Simulation summary

2H-silicon carbide (space group P63mc, No. 186), initially wurtzite
functional: r2SCAN+D3(BJ)
calculated band gap: 2.64 eV
experiment: band gap = 3.3 eV (2H, 298 K, indirect, approximate)

cadmium gallate spinel, under uniaxial strain of +2% in the [110] direction, other dimensions fixed
functional: PBE
remark: doubtful: the k-points may have missed a band edge, or a crossing of bands
calculated band gap: 1.44 eV
experiment: unstrained CdGa2O4 (Fd-3m): band gap = 3.5 eV (powder, diffuse reflectance)

CsPbSnBr5 (space group Fmmm, No. 69)
functional: PBE
calculated band gap: 2.54 eV

SnSiO4 (space group P21, No. 4)
functional: PBEsol
calculated band gap: 3.10 eV